Simulation summary

[DFT-PBEsol] CdHgSe₂ in Cm, -1.5% biaxial strain in the (001) plane: lowest q = 0 optical phonon frequency ν_opt (minus sign if imaginary) = 19.87 cm^-1
[DFT-PBEsol] Ag₂HgS₂Se₂Sn in Fmm2, +2.4% biaxial strain in the (001) plane, other dimensions held: lowest q = 0 optical phonon frequency ν_opt (minus sign if imaginary) = 27.03 cm^-1
[PET-OMat-S (machine-learned potential)] Mo₃Nb₅ in P4/mmm, at 4.5 GPa: lowest q = 0 optical phonon frequency ν_opt (minus sign if imaginary) = 52.11 cm^-1
[DFT-PBEsol] Si₆VW₂ in C222: lowest q = 0 optical phonon frequency ν_opt (minus sign if imaginary) = 151.3 cm^-1, electron-phonon coupling constant λ = 0.210, electron mean free path at 300 K = 9.456 nm
[DFT-r2SCAN] Mg2SiO4 in Imma: lowest q = 0 optical phonon frequency ν_opt (minus sign if imaginary) = 234.0 cm^-1, ⟨ε_∞⟩ = 2.926, long-wavelength index of refraction (isotropic average) = 1.711 [expt.: Mg2SiO4 (forsterite): refractive index 1.67 (at 589 nm, single value for birefringent crystal)]
[DFT-r2SCAN] MgSnO3 in P21/m, -2.4% uniaxial strain along [010], other dimensions held: lowest q = 0 optical phonon frequency ν_opt (minus sign if imaginary) = 94.54 cm^-1
[DFT-r2SCAN] Pt2CoAl3 in P4/mmm, +1.5% uniaxial strain along [110]: lowest q = 0 optical phonon frequency ν_opt (minus sign if imaginary) = 50.30 cm^-1
[DFT-PBEsol] MoNbW₈ in P1̄, -4.5% biaxial strain in the (001) plane: lowest q = 0 optical phonon frequency ν_opt (minus sign if imaginary) = 137.3 cm^-1
[DFT (LDA)] zinc blende AlP in F4̄3m, +2.4% uniaxial strain along [111]: lowest q = 0 optical phonon frequency ν_opt (minus sign if imaginary) = 427.5 cm^-1, ⟨ε_∞⟩ = 8.371, long-wavelength index of refraction (isotropic average) = 2.893, optical anisotropy Δn (n_e − n_o) = 0.034 [expt.: unstrained AlP (F-43m): electronic permittivity 7.54; unstrained AlP (zincblende, F-43m): refractive index 3 (at 500 nm)]
[DFT (LDA)] RbS₂Y in P6₃/mmc, +2.25% biaxial strain in the (10-10) plane: lowest q = 0 optical phonon frequency ν_opt (minus sign if imaginary) = 45.90 cm^-1
[MACE-MPA-0 (machine-learned potential)] AlBGaN₃ in Imm2: lowest q = 0 optical phonon frequency ν_opt (minus sign if imaginary) = 192.0 cm^-1
[PET-MAD-S 1.6 (machine-learned potential)] FH₂Li₃ in P3̄m1: lowest q = 0 optical phonon frequency ν_opt (minus sign if imaginary) = 202.5 cm^-1
[PET-MAD-S 1.6 (machine-learned potential)] In₄N₅Y in I4̄m2: lowest q = 0 optical phonon frequency ν_opt (minus sign if imaginary) = 73.59 cm^-1
[PET-OMat-S+D3(BJ) (machine-learned potential)] CsKSe in F4̄3m: lowest q = 0 optical phonon frequency ν_opt (minus sign if imaginary) = 87.51 cm^-1
[EAM (force field)] AuPdZr₄ in I422: lowest q = 0 optical phonon frequency ν_opt (minus sign if imaginary) = 46.79 cm^-1
[PET-OMAD-S (machine-learned potential)] CuNi₂PdSc₄ in R3̄m, +1.5% shear strain between [0001] and [1-100]: lowest q = 0 optical phonon frequency ν_opt (minus sign if imaginary) = 78.67 cm^-1